Relaxed structures from a DFT study of Ni on Hf's site in HfS2 (P-3m1)

They can include metastable forms and reference structures, such as a clean host or a free molecule. Learned potentials proposed many of the starting structures, and made any amorphous part.

A periodic cell (Hf35NiS72, charge +2), relaxed in r2SCAN+rVV10:
108
Lattice="10.8913 -6.2881 -5.8801 0 12.5762 -5.8801 10.8913 6.2881 5.8801" pbc="T T T"
S 10.975 -2.04 -7.343
S 9.073 1.066 -7.323
S 12.739 1.082 -7.314
S 7.269 4.199 -7.322
S 10.891 4.207 -7.313
S 14.529 4.21 -7.317
S 16.34 7.34 -7.31
S 5.432 7.363 -7.329
S 9.08 7.352 -7.335
S 12.703 7.351 -7.325
S 18.143 10.448 -7.314
S 7.232 10.505 -7.315
S 10.89 10.493 -7.324
S 14.525 10.489 -7.305
S 3.579 10.591 -7.251
Hf 7.27 0.015 -5.867
Hf 10.88 0.065 -5.922
Hf 5.449 3.151 -5.879
Hf 9.082 3.17 -5.875
Hf 12.705 3.185 -5.887
Hf 7.262 6.301 -5.898
Hf 10.892 6.31 -5.88
Hf 14.519 6.309 -5.882
Hf 5.429 9.424 -5.898
Hf 9.068 9.444 -5.894
Hf 12.705 9.44 -5.877
Hf 16.331 9.428 -5.871
Hf 18.16 12.543 -5.893
Hf 14.536 12.568 -5.864
Hf 3.661 12.557 -5.675
S 11.146 -4.532 -4.964
S 9.132 -1.15 -4.52
S 5.454 5.25 -4.462
S 9.067 5.263 -4.451
S 3.622 8.39 -4.451
S 7.245 8.403 -4.465
S 10.876 8.402 -4.452
S 1.584 11.509 -4.493
S 9.058 11.538 -4.452
S 20.036 11.514 -4.485
S 12.725 -0.961 -4.407
S 7.279 2.084 -4.443
S 10.899 2.108 -4.447
S 14.536 2.139 -4.43
S 12.704 5.261 -4.445
S 16.335 5.254 -4.441
S 14.51 8.389 -4.44
S 18.144 8.374 -4.428
S 5.439 11.519 -4.373
S 12.702 11.535 -4.441
S 16.356 11.521 -4.427
S 3.703 4.248 -1.468
S 18.153 4.182 -1.503
S 20.068 0.84 -1.387
S 5.334 1.04 -1.356
S 16.352 1.041 -1.423
S 9.062 1.054 -1.433
S 12.718 1.056 -1.415
S 7.272 4.2 -1.427
S 10.922 4.191 -1.425
S 14.553 4.185 -1.409
S 9.101 7.34 -1.431
S 12.735 7.327 -1.424
S 16.36 7.322 -1.424
S 5.481 7.366 -1.446
S 7.28 10.482 -1.436
S 10.907 10.469 -1.436
S 14.535 10.476 -1.436
S 9.078 13.609 -1.447
S 12.697 13.632 -1.448
S 10.851 16.817 -1.389
S 1.4 1.095 -0.913
Hf 19.94 3.157 -0.202
Hf 7.276 0.01 -0.008
Hf 10.902 0.004 0.003
Hf 12.723 3.148 0.023
Hf 16.347 3.123 0.024
Hf 5.512 3.163 0.049
Hf 9.101 3.159 -0.001
Hf 1.99 3.44 0.001
Hf 7.302 6.305 0.01
Hf 10.915 6.295 0.004
Hf 14.543 6.284 0.018
Hf 3.712 6.424 0.003
Hf 9.1 9.435 0.006
Hf 12.721 9.43 0
Hf 5.479 9.483 0.001
Hf 7.266 12.578 0.002
Hf 10.896 12.565 -0.003
Hf 14.515 12.579 -0.011
Hf 9.054 15.674 0.003
Hf 12.68 15.702 0.016
Ni 10.736 18.588 0.003
S 7.284 2.098 1.447
S 10.899 2.103 1.448
S 18.28 2.104 1.378
S 9.095 5.244 1.437
S 16.379 5.226 1.44
S 5.465 5.282 1.438
S 7.279 8.396 1.441
S 10.912 8.384 1.448
S 14.539 8.386 1.448
S 9.084 11.529 1.434
S 12.719 11.53 1.43
S 10.876 14.643 1.44
S 14.558 2.095 1.454
S 3.642 2.193 1.468
S 12.724 5.247 1.46

A periodic cell (Hf17NiS36, charge -1, atomic moments summing to 0.9 μB), relaxed in r2SCAN+rVV10 with forces of up to 0.13 eV/Å left:
54
Lattice="10.8913 0 0 5.4457 9.4321 0 0 0 11.7602" pbc="T T T"
Hf 10.89 6.269 0.043
Hf 7.22 6.35 0.009
Ni 5.445 9.429 0.001
Hf 14.527 6.339 0.095
Hf 12.751 9.405 0.087
S 10.913 1.927 1.317
S 7.133 8.474 1.33
S 3.622 2.092 1.38
S 7.262 2.121 1.434
S 5.462 5.215 1.449
S 9.06 5.231 1.421
S 12.693 5.178 1.433
S 10.832 8.399 1.424
S 14.523 8.379 1.484
S 1.82 1.046 4.449
S 10.893 4.188 4.444
S 9.076 7.337 4.44
S 12.707 7.335 4.442
S 5.45 1.048 4.452
S 9.074 1.047 4.456
S 3.637 4.191 4.454
S 7.256 4.189 4.452
S 5.448 7.33 4.454
Hf 1.818 3.14 5.878
Hf 5.448 3.141 5.889
Hf 9.076 3.146 5.88
Hf 7.268 6.286 5.879
Hf 10.893 6.288 5.87
Hf 14.517 6.29 5.881
Hf 5.449 9.429 5.88
Hf 9.079 9.429 5.878
Hf 12.705 9.423 5.882
S 3.63 2.09 7.312
S 7.267 2.087 7.314
S 10.891 2.095 7.306
S 5.446 5.244 7.312
S 9.086 5.242 7.308
S 12.7 5.237 7.306
S 7.266 8.38 7.307
S 10.888 8.376 7.31
S 14.522 8.383 7.311
S 1.817 1.049 10.275
S 5.507 1.027 10.336
S 3.649 4.248 10.329
S 7.277 4.196 10.339
S 10.877 4.209 10.313
S 9.077 7.305 10.329
S 9.206 0.953 10.43
S 12.719 7.334 10.383
S 5.426 7.501 10.443
Hf 3.587 0.024 11.673
Hf 1.815 3.087 11.666
Hf 5.45 3.156 11.719
Hf 9.116 3.076 11.752

A periodic cell (Hf17NiS36, charge +2), relaxed in HSE06:
54
Lattice="10.8913 0 0 5.4457 9.4321 0 0 0 11.7602" pbc="T T T"
Hf 7.271 6.262 0.028
Hf 3.695 6.384 0.009
Ni 5.276 9.128 0.002
Hf 5.499 3.132 0.068
Hf 9.101 9.411 0.243
S 11.165 1.699 0.892
S 9.111 5.104 1.344
S 7.4 2.103 1.379
S 6.987 8.344 1.378
S 14.579 8.424 1.439
S 3.631 2.186 1.475
S 5.45 5.242 1.452
S 12.707 5.31 1.467
S 10.899 8.349 1.516
S 1.823 1.06 4.437
S 9.096 1.063 4.428
S 10.904 4.189 4.414
S 9.064 7.348 4.428
S 12.734 7.348 4.414
S 5.452 1.072 4.452
S 3.647 4.2 4.454
S 7.261 4.203 4.458
S 5.458 7.342 4.451
Hf 10.9 6.295 5.84
Hf 0.01 0.009 5.882
Hf 3.638 0.01 5.881
Hf 7.275 0.007 5.869
Hf 1.823 3.158 5.877
Hf 5.452 3.16 5.906
Hf 9.089 3.158 5.873
Hf 3.641 6.3 5.88
Hf 7.27 6.301 5.892
S 3.628 2.1 7.333
S 7.284 2.094 7.32
S 10.901 2.106 7.321
S 5.45 5.267 7.341
S 9.103 5.258 7.307
S 12.702 5.26 7.301
S 7.268 8.402 7.333
S 10.905 8.38 7.294
S 14.528 8.393 7.309
S 7.234 4.172 10.244
S 3.724 4.225 10.289
S 10.971 4.24 10.281
S 12.719 7.332 10.324
S 5.459 7.388 10.334
S 9.175 0.813 10.37
S 5.322 1.012 10.42
S 9.032 7.456 10.391
S 1.343 1.077 10.86
Hf 9.05 3.136 11.516
Hf 1.99 3.441 11.738
Hf 10.858 6.322 11.703
Hf 12.706 9.425 11.733

A periodic cell (Hf17NiS36, charge +2), relaxed in HSE06:
54
Lattice="10.8913 0 0 5.4457 9.4321 0 0 0 11.7602" pbc="T T T"
Ni 16.138 9.09 0.008
Hf 12.713 9.418 0.014
Hf 5.496 3.133 0.061
Hf 9.094 9.426 0.23
S 11.181 1.749 0.91
S 9.1 5.118 1.339
S 7.396 2.112 1.391
S 5.459 5.25 1.441
S 7.022 8.324 1.392
S 3.657 2.188 1.489
S 12.696 5.319 1.47
S 10.869 8.352 1.526
S 14.49 8.38 1.484
S 1.829 1.056 4.441
S 5.459 1.069 4.447
S 9.09 1.059 4.434
S 10.906 4.194 4.426
S 5.459 7.352 4.444
S 9.071 7.359 4.429
S 12.736 7.359 4.426
S 3.653 4.2 4.455
S 7.263 4.202 4.452
Hf 10.9 6.305 5.845
Hf 0.013 0.017 5.884
Hf 3.648 0.02 5.885
Hf 7.27 0.021 5.877
Hf 1.831 3.153 5.877
Hf 5.458 3.152 5.899
Hf 9.082 3.155 5.87
Hf 3.644 6.302 5.876
Hf 7.273 6.302 5.884
S 3.635 2.107 7.334
S 7.283 2.101 7.328
S 10.901 2.114 7.316
S 5.453 5.264 7.322
S 9.101 5.262 7.299
S 12.708 5.262 7.295
S 7.274 8.403 7.322
S 10.906 8.386 7.302
S 14.53 8.396 7.31
S 7.253 4.143 10.232
S 3.727 4.207 10.289
S 10.963 4.257 10.268
S 5.465 7.293 10.286
S 12.713 7.345 10.327
S 9.142 0.83 10.367
S 5.334 1.01 10.422
S 9.042 7.459 10.377
S 1.375 1.101 10.869
Hf 9.065 3.134 11.533
Hf 12.867 3.43 11.748
Hf 7.256 6.262 11.736
Hf 10.856 6.319 11.708
Hf 3.697 6.384 11.756

A periodic cell (Hf17NiS36, charge +1, net moment 1 μB), relaxed in HSE06 with forces of up to 0.13 eV/Å left:
54
Lattice="10.8913 0 0 5.4457 9.4321 0 0 0 11.7602" pbc="T T T"
Hf 5.496 3.126 0.049
Hf 12.741 9.416 0.032
Hf 3.644 0 0.226
S 11.201 1.748 0.905
S 9.088 5.129 1.333
S 7.402 2.122 1.399
S 5.472 5.251 1.422
S 7.02 8.336 1.368
S 3.659 2.194 1.485
S 12.707 5.324 1.467
S 10.864 8.363 1.528
S 14.493 8.37 1.498
S 1.823 1.059 4.441
S 5.455 1.065 4.448
S 9.091 1.063 4.435
S 10.898 4.193 4.43
S 5.458 7.341 4.45
S 9.072 7.343 4.437
S 12.719 7.344 4.434
S 3.644 4.199 4.452
S 7.268 4.201 4.457
Hf 0.007 0.006 5.88
Hf 3.64 0.005 5.878
Hf 7.273 0.005 5.872
Hf 1.822 3.157 5.88
Hf 5.454 3.155 5.894
Hf 9.086 3.153 5.883
Hf 3.641 6.3 5.878
Hf 7.266 6.299 5.89
Hf 10.901 6.297 5.863
S 3.631 2.098 7.326
S 7.276 2.093 7.322
S 10.903 2.101 7.322
S 5.451 5.252 7.324
S 9.091 5.253 7.314
S 12.711 5.255 7.308
S 7.271 8.402 7.325
S 10.903 8.388 7.306
S 14.527 8.392 7.309
S 7.262 4.138 10.235
S 5.454 7.285 10.248
S 3.727 4.213 10.29
S 10.965 4.267 10.28
S 12.709 7.351 10.335
S 9.155 0.834 10.374
S 5.343 1.008 10.422
S 9.059 7.468 10.372
S 1.374 1.121 10.865
Hf 9.07 3.135 11.543
Hf 12.872 3.442 11.744
Hf 7.24 6.295 11.704
Hf 10.855 6.322 11.726
Hf 3.709 6.405 11.75
Ni 5.246 9.087 11.756

A periodic cell (Hf17NiS36, charge -1, net moment 1 μB), relaxed in HSE06:
54
Lattice="10.8913 0 0 5.4457 9.4321 0 0 0 11.7602" pbc="T T T"
Ni 0.003 0.001 0.001
Hf 10.905 6.307 0.047
Hf 9.014 9.416 0.012
Hf 9.12 3.133 0.094
Hf 12.649 3.119 0.104
S 7.128 8.432 1.325
S 14.673 8.452 1.311
S 3.656 2.087 1.443
S 7.239 2.091 1.44
S 5.449 5.236 1.38
S 9.041 5.29 1.437
S 12.755 5.294 1.431
S 10.904 8.406 1.438
S 10.888 2.104 1.489
S 1.814 1.048 4.448
S 9.081 1.047 4.446
S 5.447 7.339 4.446
S 9.076 7.342 4.446
S 12.714 7.342 4.441
S 5.45 1.049 4.455
S 3.636 4.191 4.453
S 7.261 4.189 4.454
S 10.895 4.188 4.452
Hf 0.001 0.001 5.879
Hf 3.627 0.004 5.88
Hf 7.271 0.001 5.879
Hf 1.82 3.139 5.882
Hf 5.446 3.142 5.89
Hf 9.078 3.137 5.881
Hf 3.635 6.291 5.877
Hf 7.259 6.291 5.878
Hf 10.897 6.291 5.87
S 3.632 2.093 7.321
S 7.263 2.092 7.317
S 10.895 2.095 7.312
S 5.446 5.242 7.311
S 9.081 5.241 7.303
S 12.709 5.24 7.305
S 7.261 8.385 7.31
S 10.894 8.386 7.303
S 14.527 8.383 7.311
S 5.44 1.026 10.323
S 3.587 4.14 10.33
S 7.303 4.143 10.324
S 5.456 7.328 10.272
S 9.104 7.341 10.319
S 12.686 7.345 10.317
S 9.216 1.001 10.437
S 10.894 4.198 10.38
S 1.67 0.982 10.451
Hf 7.33 0.015 11.748
Hf 5.437 3.126 11.714
Hf 3.694 6.315 11.656
Hf 7.225 6.3 11.667

A periodic cell (Hf17NiS36, charge -2, net moment 2 μB), relaxed in HSE06 with forces of up to 0.12 eV/Å left:
54
Lattice="10.8913 0 0 5.4457 9.4321 0 0 0 11.7602" pbc="T T T"
Ni 0.004 0 0
Hf 7.343 0 0.003
Hf 3.674 6.357 0.006
Hf 7.223 6.36 0.003
Hf 10.895 6.289 0.075
S 3.647 2.105 1.419
S 7.248 2.109 1.421
S 10.895 2.065 1.409
S 5.451 5.22 1.424
S 9.065 5.229 1.424
S 12.726 5.224 1.426
S 7.243 8.399 1.414
S 10.891 8.407 1.427
S 14.543 8.396 1.42
S 9.083 1.048 4.449
S 1.813 1.052 4.448
S 10.897 4.184 4.449
S 5.447 7.34 4.448
S 5.449 1.053 4.46
S 3.632 4.191 4.451
S 7.262 4.19 4.457
S 9.075 7.338 4.455
S 12.715 7.337 4.451
Hf 0.004 0.001 5.879
Hf 3.624 0.007 5.879
Hf 7.271 0.002 5.88
Hf 1.82 3.14 5.882
Hf 5.443 3.15 5.891
Hf 9.081 3.14 5.879
Hf 3.64 6.286 5.877
Hf 7.255 6.29 5.881
Hf 10.898 6.283 5.871
S 3.632 2.097 7.316
S 7.261 2.098 7.309
S 10.896 2.095 7.309
S 5.447 5.243 7.317
S 9.076 5.241 7.302
S 12.713 5.239 7.305
S 7.261 8.383 7.309
S 10.892 8.384 7.298
S 14.529 8.38 7.307
S 1.801 1.036 10.34
S 5.452 1.025 10.333
S 9.101 1.034 10.346
S 3.617 4.209 10.333
S 7.278 4.204 10.336
S 10.893 4.213 10.336
S 9.095 7.325 10.338
S 12.696 7.327 10.342
S 5.448 7.368 10.352
Hf 5.447 3.144 11.684
Hf 3.555 0 11.757
Hf 1.779 3.075 11.754
Hf 9.12 3.073 11.757

A periodic cell (Hf17NiS36, charge +2), relaxed in DD-RSH-CAM:
54
Lattice="10.8913 0 0 5.4457 9.4321 0 0 0 11.7602" pbc="T T T"
Hf 7.275 6.274 0.044
Hf 3.69 6.376 0.009
Ni 5.273 9.119 0.003
Hf 5.506 3.129 0.068
Hf 9.094 9.418 0.261
S 11.184 1.732 0.889
S 9.118 5.095 1.345
S 7.414 2.1 1.372
S 7.015 8.344 1.405
S 3.642 2.196 1.491
S 5.449 5.237 1.459
S 12.697 5.311 1.474
S 10.907 8.353 1.518
S 14.535 8.407 1.453
S 1.827 1.055 4.44
S 5.447 1.069 4.444
S 9.093 1.061 4.422
S 7.258 4.205 4.446
S 10.905 4.191 4.414
S 9.063 7.348 4.431
S 12.732 7.345 4.417
S 3.645 4.198 4.451
S 5.46 7.34 4.45
Hf 10.891 6.297 5.844
Hf 0.009 0.008 5.882
Hf 3.643 0.008 5.888
Hf 7.268 0.011 5.864
Hf 1.824 3.158 5.878
Hf 5.457 3.156 5.901
Hf 9.081 3.161 5.864
Hf 3.641 6.296 5.882
Hf 7.273 6.295 5.895
S 3.632 2.103 7.335
S 7.285 2.095 7.318
S 10.891 2.108 7.317
S 5.449 5.26 7.34
S 9.1 5.253 7.313
S 12.702 5.259 7.305
S 7.266 8.398 7.335
S 10.909 8.379 7.302
S 14.524 8.398 7.311
S 7.231 4.179 10.243
S 9.164 0.823 10.346
S 3.733 4.223 10.288
S 10.974 4.254 10.265
S 5.46 7.341 10.324
S 12.715 7.324 10.316
S 5.312 1.014 10.416
S 9.026 7.463 10.396
S 1.366 1.107 10.859
Hf 9.056 3.135 11.497
Hf 1.987 3.437 11.738
Hf 10.854 6.325 11.708
Hf 12.706 9.431 11.717

A periodic cell (Hf17NiS36, charge +2), relaxed in DD-RSH-CAM with forces of up to 0.12 eV/Å left:
54
Lattice="10.8913 0 0 5.4457 9.4321 0 0 0 11.7602" pbc="T T T"
Hf 3.69 6.358 0.01
Ni 16.076 9.034 0.012
Hf 5.491 3.138 0.068
Hf 3.679 0.019 0.249
S 11.196 1.767 0.913
S 9.124 5.122 1.342
S 7.416 2.114 1.38
S 7.16 8.309 1.444
S 3.665 2.211 1.516
S 5.47 5.25 1.463
S 12.679 5.308 1.483
S 10.9 8.348 1.519
S 14.396 8.313 1.513
S 1.827 1.056 4.435
S 5.452 1.066 4.45
S 9.089 1.054 4.431
S 3.645 4.203 4.449
S 7.266 4.206 4.441
S 10.902 4.194 4.422
S 5.463 7.356 4.437
S 9.071 7.354 4.432
S 12.729 7.356 4.429
Hf 0.016 0.018 5.882
Hf 3.636 0.016 5.889
Hf 7.271 0.018 5.879
Hf 1.826 3.153 5.875
Hf 5.456 3.159 5.891
Hf 9.084 3.153 5.862
Hf 3.645 6.303 5.873
Hf 7.267 6.301 5.883
Hf 10.901 6.3 5.851
S 3.637 2.11 7.33
S 7.282 2.106 7.319
S 10.892 2.113 7.316
S 5.456 5.265 7.321
S 9.096 5.256 7.299
S 12.713 5.259 7.301
S 7.266 8.396 7.327
S 10.902 8.385 7.305
S 14.534 8.4 7.313
S 7.237 4.168 10.24
S 9.048 0.923 10.29
S 3.729 4.199 10.284
S 10.989 4.258 10.253
S 5.452 7.221 10.267
S 12.727 7.327 10.315
S 5.331 1.042 10.403
S 9.04 7.477 10.392
S 1.379 1.122 10.899
Hf 9.071 3.143 11.508
Hf 10.864 6.314 11.704
Hf 12.725 9.43 11.739
Hf 1.988 3.433 11.752
Hf 7.258 6.27 11.752

A periodic cell (Hf17NiS36, charge -1, net moment 1 μB), relaxed in DD-RSH-CAM:
54
Lattice="10.8913 0 0 5.4457 9.4321 0 0 0 11.7602" pbc="T T T"
Ni 0.003 0.001 0
Hf 10.913 6.296 0.035
Hf 9.036 9.421 0.016
Hf 9.113 3.134 0.097
Hf 12.66 3.126 0.108
S 7.232 2.094 1.448
S 5.449 5.244 1.388
S 9.051 5.292 1.44
S 12.754 5.292 1.441
S 7.203 8.395 1.364
S 10.905 8.392 1.445
S 14.593 8.409 1.351
S 3.655 2.091 1.458
S 10.89 2.118 1.496
S 1.818 1.049 4.446
S 5.448 1.05 4.446
S 9.079 1.048 4.446
S 3.633 4.19 4.447
S 7.263 4.19 4.447
S 10.894 4.192 4.445
S 5.449 7.338 4.441
S 9.076 7.338 4.442
S 12.712 7.339 4.44
Hf 0.003 0 5.88
Hf 3.632 0.001 5.88
Hf 7.265 0.001 5.88
Hf 1.816 3.142 5.883
Hf 5.448 3.142 5.885
Hf 9.081 3.142 5.882
Hf 3.636 6.29 5.877
Hf 7.26 6.29 5.878
Hf 10.894 6.289 5.875
S 3.631 2.094 7.321
S 7.266 2.095 7.32
S 10.894 2.094 7.319
S 5.448 5.239 7.315
S 9.078 5.242 7.312
S 12.71 5.242 7.313
S 7.264 8.384 7.313
S 10.894 8.383 7.312
S 14.524 8.384 7.313
S 5.437 1.042 10.315
S 3.59 4.139 10.319
S 7.293 4.141 10.319
S 5.453 7.314 10.263
S 9.111 7.339 10.314
S 12.69 7.344 10.303
S 1.749 1.024 10.407
S 9.14 1.037 10.395
S 10.894 4.188 10.374
Hf 7.306 0.014 11.744
Hf 5.433 3.138 11.726
Hf 3.684 6.305 11.651
Hf 7.229 6.298 11.663

A periodic cell (Hf17NiS36, charge -2, net moment 2 μB), relaxed in DD-RSH-CAM:
54
Lattice="10.8913 0 0 5.4457 9.4321 0 0 0 11.7602" pbc="T T T"
Ni 0.003 0 0
Hf 3.67 6.357 0.006
Hf 7.227 6.356 0.002
Hf 12.785 9.43 0.004
Hf 10.892 6.289 0.07
S 3.649 2.106 1.428
S 7.249 2.106 1.431
S 10.894 2.091 1.429
S 5.45 5.222 1.433
S 9.065 5.23 1.433
S 12.724 5.225 1.432
S 7.263 8.387 1.433
S 10.89 8.406 1.433
S 14.525 8.387 1.441
S 1.818 1.049 4.445
S 5.449 1.05 4.446
S 9.078 1.049 4.444
S 3.634 4.192 4.446
S 7.263 4.192 4.446
S 10.894 4.191 4.444
S 5.449 7.337 4.444
S 9.079 7.337 4.442
S 12.709 7.337 4.442
Hf 0.002 0 5.88
Hf 3.632 0 5.879
Hf 7.265 -0.001 5.881
Hf 1.816 3.143 5.883
Hf 5.449 3.145 5.886
Hf 9.079 3.143 5.88
Hf 3.633 6.29 5.878
Hf 7.264 6.29 5.88
Hf 10.894 6.288 5.874
S 3.633 2.095 7.317
S 7.264 2.095 7.317
S 10.894 2.096 7.317
S 5.448 5.243 7.316
S 9.08 5.24 7.314
S 12.708 5.241 7.314
S 7.264 8.384 7.315
S 10.894 8.382 7.314
S 14.524 8.383 7.316
S 1.818 1.046 10.32
S 5.454 1.026 10.327
S 9.081 1.046 10.328
S 3.618 4.209 10.328
S 7.278 4.203 10.328
S 10.894 4.212 10.326
S 5.449 7.342 10.332
S 9.095 7.327 10.327
S 12.692 7.326 10.331
Hf 5.45 3.144 11.69
Hf 3.559 0.001 11.756
Hf 1.781 3.077 11.754
Hf 9.118 3.078 11.758

A periodic cell (Hf17NiS36), relaxed in HSE06 with forces of up to 0.14 eV/Å left:
54
Lattice="10.8913 0 0 5.4457 9.4321 0 0 0 11.7602" pbc="T T T"
Hf 7.298 0.008 0.007
Ni 10.89 0.007 0.017
Hf 9.092 3.122 0.017
Hf 12.679 3.116 0.022
Hf 3.648 6.293 0.023
Hf 7.255 6.294 0.016
Hf 10.904 6.296 0.038
Hf 9.061 9.424 0.008
S 7.086 8.474 1.331
S 14.684 8.48 1.343
S 10.888 1.929 1.363
S 3.629 2.096 1.432
S 7.259 2.102 1.435
S 5.455 5.22 1.44
S 9.077 5.241 1.455
S 12.72 5.244 1.461
S 10.891 8.403 1.455
S 1.818 1.047 4.464
S 9.075 1.047 4.463
S 5.446 1.055 4.468
S 3.638 4.189 4.469
S 7.254 4.189 4.47
S 10.892 4.185 4.453
S 5.446 7.335 4.462
S 9.07 7.342 4.452
S 12.713 7.341 4.45
Hf 3.631 0 5.897
Hf 7.261 0 5.894
Hf 1.817 3.142 5.894
Hf 5.444 3.141 5.912
Hf 9.076 3.142 5.894
Hf 3.631 6.29 5.893
Hf 7.261 6.29 5.895
Hf 10.893 6.29 5.877
Hf 5.446 9.431 5.895
S 3.625 2.092 7.34
S 7.267 2.091 7.338
S 10.892 2.097 7.325
S 5.445 5.247 7.337
S 9.083 5.243 7.319
S 12.7 5.243 7.319
S 7.263 8.384 7.327
S 10.892 8.377 7.322
S 14.52 8.383 7.326
S 5.44 1.039 10.328
S 3.621 4.201 10.337
S 7.266 4.193 10.333
S 1.656 0.962 10.444
S 9.23 0.968 10.434
S 10.89 4.206 10.355
S 9.082 7.321 10.353
S 12.716 7.336 10.356
S 5.455 7.538 10.464
Hf 5.443 3.135 11.751

A periodic cell (Hf17NiS36, charge +1, net moment 1 μB), relaxed in DD-RSH-CAM with forces of up to 0.11 eV/Å left:
54
Lattice="10.8913 0 0 5.4457 9.4321 0 0 0 11.7602" pbc="T T T"
Hf 5.507 3.128 0.039
Hf 3.696 6.388 0.023
Hf 7.265 6.324 0.061
Hf 9.081 9.425 0.285
S 11.221 1.761 0.887
S 7.419 2.119 1.373
S 9.123 5.107 1.357
S 3.672 2.219 1.499
S 5.462 5.232 1.464
S 12.692 5.301 1.474
S 7.203 8.302 1.506
S 14.404 8.327 1.509
S 10.913 8.368 1.519
S 1.825 1.054 4.438
S 5.452 1.057 4.441
S 9.085 1.057 4.429
S 3.639 4.197 4.441
S 7.268 4.204 4.439
S 10.898 4.196 4.426
S 5.457 7.349 4.442
S 9.078 7.347 4.438
S 12.716 7.347 4.434
Hf 3.638 0.01 5.881
Hf 7.271 0.014 5.876
Hf 10.898 0.013 5.881
Hf 1.821 3.149 5.872
Hf 5.455 3.153 5.876
Hf 9.082 3.15 5.871
Hf 3.64 6.298 5.872
Hf 7.267 6.299 5.882
Hf 10.897 6.299 5.864
S 3.637 2.106 7.322
S 7.271 2.106 7.314
S 10.896 2.111 7.316
S 5.451 5.25 7.313
S 9.088 5.249 7.309
S 12.709 5.252 7.303
S 7.266 8.399 7.325
S 10.903 8.39 7.311
S 14.527 8.392 7.311
S 9.018 0.96 10.251
S 3.743 4.207 10.277
S 7.25 4.206 10.26
S 10.974 4.29 10.251
S 5.465 7.199 10.278
S 12.716 7.322 10.322
S 5.313 1.014 10.413
S 9.039 7.469 10.402
S 1.394 1.144 10.861
Hf 9.073 3.127 11.484
Hf 7.3 0.007 11.714
Hf 1.984 3.434 11.721
Hf 10.851 6.325 11.742
Ni 16.083 9.019 11.756

A periodic cell (Hf17NiS36), relaxed in DD-RSH-CAM:
54
Lattice="10.8913 0 0 5.4457 9.4321 0 0 0 11.7602" pbc="T T T"
Ni 0.002 -0.001 0.014
Hf 3.602 -0.001 0.016
Hf 7.294 0.004 0.011
Hf 1.801 3.117 0.017
Hf 9.091 3.119 0.016
Hf 3.649 6.31 0.012
Hf 7.247 6.31 0.014
Hf 10.896 6.291 0.039
S 10.891 1.907 1.348
S 7.095 8.479 1.347
S 14.691 8.48 1.349
S 3.637 2.099 1.444
S 7.255 2.099 1.442
S 5.447 5.23 1.441
S 9.068 5.234 1.459
S 12.72 5.233 1.458
S 10.894 8.4 1.458
S 10.892 4.187 4.448
S 9.07 7.342 4.446
S 12.713 7.342 4.446
S 1.816 1.047 4.455
S 9.077 1.048 4.455
S 5.445 1.054 4.463
S 3.636 4.19 4.466
S 7.256 4.191 4.465
S 5.447 7.339 4.455
Hf 0 0.001 5.895
Hf 3.627 0 5.896
Hf 7.264 0.002 5.894
Hf 1.813 3.14 5.896
Hf 5.446 3.143 5.913
Hf 9.078 3.14 5.895
Hf 3.633 6.294 5.895
Hf 7.26 6.293 5.895
Hf 10.892 6.291 5.878
S 3.625 2.092 7.345
S 7.268 2.092 7.345
S 10.891 2.096 7.336
S 5.446 5.248 7.343
S 9.081 5.243 7.325
S 12.702 5.244 7.325
S 7.261 8.386 7.336
S 10.892 8.38 7.327
S 14.522 8.387 7.335
S 5.447 1.034 10.33
S 3.622 4.198 10.331
S 7.271 4.197 10.331
S 12.704 7.334 10.348
S 1.651 0.953 10.438
S 9.245 0.955 10.438
S 10.894 4.199 10.351
S 9.084 7.334 10.35
S 5.449 7.529 10.443
Hf 5.444 3.14 11.754

A periodic cell (Hf17NiS36), relaxed in DD-RSH-CAM with forces of up to 0.15 eV/Å left:
54
Lattice="10.8913 0 0 5.4457 9.4321 0 0 0 11.7602" pbc="T T T"
Ni 10.841 0.139 0.026
Hf 5.447 3.132 0.015
Hf 9.11 3.103 0.049
Hf 10.899 6.281 0.011
Hf 9.123 9.429 0.006
Hf 12.664 3.095 0.137
S 14.608 8.4 1.327
S 7.182 8.457 1.319
S 7.256 2.054 1.429
S 5.451 5.228 1.435
S 10.933 8.384 1.427
S 3.668 2.071 1.481
S 10.865 2.124 1.511
S 9.066 5.267 1.464
S 12.713 5.264 1.484
S 10.89 4.189 4.447
S 9.067 7.343 4.447
S 12.712 7.343 4.448
S 1.817 1.044 4.461
S 9.077 1.047 4.46
S 5.443 1.052 4.472
S 3.635 4.189 4.462
S 7.257 4.191 4.46
S 5.452 7.341 4.453
Hf 0 0.001 5.9
Hf 7.263 0.003 5.899
Hf 5.45 3.148 5.907
Hf 9.079 3.146 5.89
Hf 12.7 3.145 5.889
Hf 3.632 6.291 5.888
Hf 7.262 6.288 5.896
Hf 10.889 6.284 5.876
Hf 9.074 9.431 5.902
S 3.622 2.097 7.335
S 7.268 2.098 7.333
S 10.89 2.098 7.332
S 9.081 5.245 7.324
S 12.703 5.246 7.318
S 5.445 5.252 7.34
S 7.256 8.379 7.34
S 10.893 8.373 7.324
S 14.524 8.38 7.334
S 5.437 1.053 10.298
S 9.097 1.08 10.337
S 7.262 4.193 10.334
S 9.09 7.322 10.332
S 12.703 7.296 10.3
S 3.604 4.149 10.355
S 10.921 4.164 10.375
S 1.768 0.999 10.454
S 5.419 7.457 10.485
Hf 7.312 0.01 11.663
Hf 3.605 6.227 11.749
Hf 7.287 6.242 11.755
